Calculated properties

Mg1 S1 Se2 Zn2 in Cm was studied in MGGAC, where its average electron effective mass equals 0.22 m_e.

LuCu4Au in F-43m was studied in r2SCAN+rVV10, where its E_form equals -0.4 eV atom⁻¹.

S2 Te1 Zn3 in I-4m2 was studied in PET-OMat-S (machine-learned potential), where its mean atomic volume equals 23 Å3/atom.

BaCuO4 in P-1 was studied in r2SCAN (remark: doubtful), where its reciprocal of the direction-averaged inverse hole effective mass equals 2.775 m_e.

Hg1 Mg1 O2 in R-3m was studied in PBEsol, where its mean long-wavelength refractive index equals 2.324 and its birefringence Δn (ne − no) equals 0.318.

Within r2SCAN+D3(BJ)-ATM, Ba2 Cu3 O6 Sr1 in C2/m is found to have an average DOS within approximately ±0.4 eV of the Fermi level of 0.195 states/eV per atom and a SrCuO2–BaCuO2 mixing energy (P4/mmm endmembers as reference) of 12.21 meV per atom.

Br2 Hf2 Hg1 I2 in C2/m was studied in HSE06 (remark: doubtful: it relaxed to a cell whose proportions differ from the given one's by over 8%), where its E_form equals -1.0 eV atom⁻¹.

Au1 Ca1 P1 in Cmcm was studied in LDA, where its mean atomic volume equals 20 Å3/atom. As measured, Au1 Ca1 P1 (P63/mmc) has a volume of 20.47 Å³/atom (diffraction).

Ba2SrO3 in Immm (-3% uniaxial strain along [010]) was studied in TASK, where its calculated bandgap energy equals 3.3 eV.

Within LDA, Li2 Nb2 Se3 Te1 in P3m1 is found to have a Debye temperature from elastic constants of 346.6 K.

Within r2SCAN+D3(BJ), Ba2YO3F in P4/nmm is found to have an E_form of -3.5 eV atom⁻¹.

As1 In4 Sb3 in Amm2 was studied in r2SCAN (remark: without LO-TO splitting), where its highest optical phonon frequency at Γ equals 194 cm-1.

B2 N1 P1 in P-4m2 was studied in r2SCAN+D4, where its average electron effective mass equals 0.30 m_e.

Au2 Cu1 In1 Ni1 in P3m1 (on the lattice of CuAu2AgIn) was studied in PBEsol (remark: without LO-TO splitting), where its highest optical phonon frequency at Γ equals 189 cm-1.

C1 Mg1 Sc1 Sn1 Ti1 in Pmmm (+1.5% uniaxial strain along [010]) was studied in HSE06, where its lowest optical phonon frequency at Γ (imaginary shown as negative) equals 123.0 cm-1.

Within PET-OMat-S+D3(BJ) (machine-learned potential), Bi1 S4 Sb3 Se2 in Cm is found to have a mean atomic volume of 25 Å3/atom.

As4 Ga1 In3 in Pmm2 was studied in r2SCAN, where its mean atomic volume equals 27 Å3/atom.

Within r2SCAN, Ta1 W3 in Pmm2 is found to have an e-ph coupling constant of 0.575 and an electronic mean free path ℓ at 300 K of 3.874 nm.

Within GW (G₀W₀@HSE06), B20 RuGe (+2% uniaxial strain along [111], other dimensions held) (remark: doubtful) is found to have a calculated bandgap energy of 0.5 eV. Measurements on unstrained RuGe (B20 cubic, P213) find a band gap of 0.15 eV (ceramic, electrical resistivity).

Pt1 S3 Se1 Ti1 in P3m1 was studied in rVV10, where its elastic stiffness coefficient c13 equals 26.48 GPa, its elastic stiffness coefficient c33 equals 58.99 GPa, its elastic stiffness coefficient c44 equals 1.87 GPa, its maximum local spin moment equals 0.246 μB and its Hill-averaged Poisson ratio equals 0.407.

Within HSE06+BSE, Mg2 O4 Si1 in Cmc2_1 is found to have a binding energy of the first direct exciton of 0.649 eV, an E_opt (first bright exciton) of 6.146 eV and a refractive index n at 589 nm with electron-hole interaction of 1.753. In the lab, Mg2 O4 Si1 (forsterite) shows a refractive index of 1.67 (at 589 nm, single value for birefringent crystal).

Within rVV10, Cd2 S3 Sn2 Te1 in Amm2 is found to have a density ρ of 5.553 g/cm3, a nearest-neighbor distance averaged over all atoms of 2.746 Å, an a of 8.588 Å, a unit-cell parameter b of 4.053 Å, a length of lattice vector c of 11.79 Å and a ⟨d⟩ from the Cd site to its 5 NNs of 2.934 Å.

Cd1 S3 Zn2 in I-4m2 was studied in PBEsol, where its lowest optical phonon frequency at Γ (imaginary shown as negative) equals 60.02 cm-1, its average lattice thermal conductivity at 300 K equals 13.10 W/(m·K), its in-plane (⊥ c) lattice thermal conductivity at 300 K equals 14.45 W/(m·K) and its isotopically pure lattice thermal conductivity κ_pure at 300 K, averaged over x, y and z equals 13.99 W/(m·K).

As3 S1 Sc4 in Cmmm was studied in r2SCAN+SOC, where its calculated bandgap energy equals 0.0 eV.

Within PBEsol, Pd4 Sb4 Zr3 in I-42m is found to have a bulk elastic modulus of 115 GPa.

Within PBEsol, L12 TiAl3 in Pm-3m (-0.5% uniaxial strain along [110]) is found to have a lowest optical phonon frequency at Γ (imaginary shown as negative) of 262.2 cm-1.

Within r2SCAN+SOC, Cd4 Mg2 Se5 Te1 in P3m1 is found to have an E_form of -0.9 eV atom⁻¹.

ZrNb2MoS8 in P3m1 was studied in rVV10 (remark: without LO-TO splitting), where its highest optical phonon frequency at Γ equals 397 cm-1.

Within MACE-MPA-0 (machine-learned potential), P1 Pt3 Sr1 in I4mm is found to have a bulk elastic modulus of 120 GPa.

Within r2SCAN, As2 Ga1 In1 O8 in P-1 is found to have a density ρ of 6.314 g/cm3, a nearest-neighbor distance averaged over all atoms of 1.854 Å, an a of 4.548 Å, a unit-cell parameter b of 5.322 Å, a length of lattice vector c of 5.401 Å and a ⟨d⟩ from the As site to its 6 NNs of 1.849 Å.

In3GaSe3S in Cm (at 2 GPa) was studied in r2SCAN+D3(BJ), where its calculated minimum direct energy gap equals 1.013 eV.

Cs2 Li1 Na1 Se4 Zn2 in C222 was studied in r2SCAN+SOC, where its mean atomic volume equals 27 Å3/atom.